Simulation summary

1. Co₄CuMnSn₂ (space group P4/mmm): PBEsol+SOC total magnetic moment per atom 0.67 μB/atom
2. NpCo2 (space group R-3m): r²SCAN (remark: doubtful: the cells may be in different spin or electronic states, so their differences needn't come from the stated change) total magnetic moment per atom 0.57 μB/atom
3. AlKSe₂ (space group I-42d), external pressure of 4 GPa: GW (G0W0@r2SCAN) computed E_gap 4.53 eV
4. CrCo4Ga3 (space group P4/mmm), at 16 GPa: TASK density of states N(E) averaged over approximately E_F ± 0.2 eV 0.499 states/eV per atom, spin polarization P close to the Fermi level 57.32 %, maximum atom-resolved spin moment 2.022 Bohr magnetons
5. MnIn2SnO6 (space group R3), +1.5% biaxial strain in the (10-10) plane: HSE06 total magnetic moment per atom 0.50 μB/atom
6. C5H3ClN2O2 (space group P1), at 4 GPa: r2SCAN+D3(BJ) lattice parameter along the a axis 3.406 angstrom, cell length b 5.564 angstrom, cell parameter along the c axis 6.739 angstrom, mass per unit volume 2.123 g/cm³, mean nearest-neighbour distance 1.223 angstrom, shortest N–X distance (X in the first shell) 1.224 angstrom [measured: C5H3ClN2O2 (P1): a = 3.76, b = 5.864, c = 7.019 Å (single crystal, 100 K, single-crystal X-ray diffraction, on the paper's own axes)]
7. S₂Sc₄Se (space group R-3m): SevenNet-0 (machine-learned potential) bulk modulus K 58 GPa
8. Co₃Fe₄Ni (space group I4/mmm): r²SCAN (remark: doubtful: it includes the strain energy of another functional's geometry) formation enthalpy -0.14 eV per atom
9. CsGeBiCl6 (space group P312): PBEsol mean high-frequency relative permittivity 3.292, static refractive index n(0) averaged over directions 1.814, extraordinary minus ordinary refractive index -0.220
10. SnGeO4 (space group P21/c): SCAN hole effective mass (harmonic mean over directions) 1.440 m_0
11. GaIn₂N₃Sc₉ (space group P-3m1): PET-OMat-S (machine-learned potential) C44 83.50 GPa, Poisson's ratio (Hill) 0.185, polycrystalline longitudinal sound velocity 6.823 km s⁻¹, polycrystalline transverse sound velocity 4.243 km s⁻¹, Debye temperature derived from elastic moduli 535.5 K
12. As₂CsCu₄Rb (space group Pmm2): MACE-MPA-0 (machine-learned potential) cell volume per atom 24.9 A^3/atom
13. AgAlTe₂ (space group I-42d), biaxially strained by -1.5% in the (100) plane: HSE06 electron effective mass m* 0.14 m_0
14. TiCo5Al4 (space group P4/mmm): r²SCAN (remark: doubtful) density of states N(E) averaged over approximately E_F ± 0.2 eV 0.371 states/eV per atom, spin polarization P close to the Fermi level 15.33 %, maximum atom-resolved spin moment 0.634 Bohr magnetons
15. BiCl₆InK₂ (space group R3): PBEsol hole effective mass (harmonic mean over directions) 0.401 m_0
16. Cu₃W (space group Fm-3m), biaxially strained by -1.2% in the (001) plane: r²SCAN mass per unit volume 12.35 g/cm³, mean nearest-neighbour distance 2.539 angstrom, shortest Cu–X distance (X in the first shell) 2.539 angstrom, longest Cu bond length in the first coordination shell 2.539 angstrom, strain perpendicular to the (001) plane 2.389 %
17. Br₄Rb₂S (space group I4/mmm), +4.5% [100]/[001] shear strain: r²SCAN (remark: doubtful: two programs disagree under PBEsol) hole effective mass (harmonic mean over directions) 6.717 m_0
18. GaO₆Y₃ (space group Cmc2₁), +1.6% uniaxial deformation along [100]: r²SCAN E_strain 2.212 meV atom⁻¹, axial stress under uniaxial loading (tensile positive) 3.550 GPa
19. CuGaSTe (space group R3m): r2SCAN+rVV10 (remark: doubtful: it includes the strain energy of another functional's geometry) formation enthalpy -0.30 eV per atom
20. HPRb (space group P1): PBEsol cell volume per atom 27.5 A^3/atom
21. Co₂InY (space group P6₃/mmc): r²SCAN total magnetic moment per atom 0.55 μB/atom
22. Ga₃N₈Sc₅ (space group C222): r²SCAN computed E_gap 1.51 eV
23. Pt₄W (space group I4/m), biaxially strained by +2.4% in the (110) plane, cell otherwise fixed: PET-OMAD-S (machine-learned potential) E_strain 31.05 meV atom⁻¹, average in-plane stress (tensile positive) 13.22 GPa
24. Al₄Co₂Ir₃Rh (space group Amm2): MACE-MPA-0 (machine-learned potential) polycrystalline shear modulus in the Voigt-Reuss-Hill approximation 102.2 GPa, aggregate Young's modulus Y (VRH) 263.4 GPa, Poisson's ratio (Hill) 0.289, polycrystalline longitudinal sound velocity 5.451 km s⁻¹, polycrystalline transverse sound velocity 2.969 km s⁻¹, Debye temperature derived from elastic moduli 419.6 K